{"compound": "tetradymite (Bi2Te2S)", "expt.": "volume 32.29 Å³/atom (diffraction)", "method": "rev-vdW-DF2", "volume [Å³ per atom]": 32.7}
{"compound": "ordered In0.2Al0.8Sb", "space_group": "I-4, #82", "method": "PBEsol", "hole mass (harmonic mean over directions) [m_e]": 0.147, "shear modulus (Hill average) [GPa]": 26.99, "Young's modulus (Hill average) [GPa]": 68.92, "elastic constant C11 [GPa]": 82.01, "elastic constant C12 [GPa]": 33.20}
{"compound": "SrAl2B2O7", "space_group": "R32, #155", "method": "PBEsol", "remark": "without LO-TO splitting", "highest zone-center phonon [cm⁻¹]": 1271}
{"compound": "In2GaAlAs2P2", "space_group": "Cm, #8", "method": "LDA", "volume [Å³ per atom]": 23.7}
{"compound": "Mo3AsP2", "space_group": "P-6m2, #187", "system": "in the unit cell of Ta3AsP2", "method": "r2SCAN", "resistivity from phonons at 300 K (in the basal plane) [μΩ cm]": 21.15, "resistivity from phonons at 300 K (along c) [μΩ cm]": 16.35, "electron-phonon coupling constant λ": 0.350, "electrons' mean free path at 300 K [nm]": 6.578}
{"compound": "Ba2Sb2O2Te3", "space_group": "C2/m", "method": "r2SCAN", "remark": "doubtful", "hole mass (harmonic mean over directions) [m_e]": 0.250}
{"compound": "BaCdTiSe4", "space_group": "P4/nbm, #125", "method": "PBEsol", "formation energy [eV per atom]": -1.20}
{"compound": "LuSbO4", "space_group": "Cmmm", "method": "HSE06", "electron effective mass [electron masses]": 0.30}
{"compound": "MgV2O6", "space_group": "C2/m, #12", "system": "(010) in-plane biaxial strain of -1.6%", "expt.": "unstrained MgV2O6 (C2/m): volume 11.28 Å³/atom (diffraction)", "method": "r²SCANh", "volume [Å³ per atom]": 12.4}
{"compound": "TaIrCu", "space_group": "Cmcm, #63", "method": "r2SCAN", "lowest optical phonon at the zone centre (negative if imaginary) [cm⁻¹]": 60.62}
{"compound": "HfMo2C3", "space_group": "P-3m1, #164", "method": "r2SCAN", "resistivity times mean free path, ρλ (along c) [10⁻¹⁶ Ω m²]": 11.62}
{"compound": "InAl5AsSb5", "space_group": "P3m1, #156", "system": "(11-20) in-plane biaxial strain of -1.5%", "method": "PET-MAD-S 1.6 (machine-learned potential)", "volume [Å³ per atom]": 28.8}
{"compound": "TeCl3", "space_group": "Cm, #8", "system": "under an applied pressure of 6 GPa", "method": "LDA", "lowest optical phonon at the zone centre (negative if imaginary) [cm⁻¹]": 67.21}
{"compound": "Cu2AlBSe4", "space_group": "I-4, #82", "system": "+3% axial strain in the [001] direction", "method": "PET-MAD-S 1.6 (machine-learned potential)", "lowest optical phonon at the zone centre (negative if imaginary) [cm⁻¹]": 69.94}
{"compound": "H3SBr", "space_group": "R3m, #160", "system": "+3% axial strain in the [1-100] direction", "method": "PET-OMat-S+D3(BJ) (machine-learned potential)", "lowest optical phonon at the zone centre (negative if imaginary) [cm⁻¹]": 111.5}
{"compound": "Pd4CuIn", "space_group": "P3m1, #156", "method": "HSEsol", "calculated band gap [eV]": 0.00}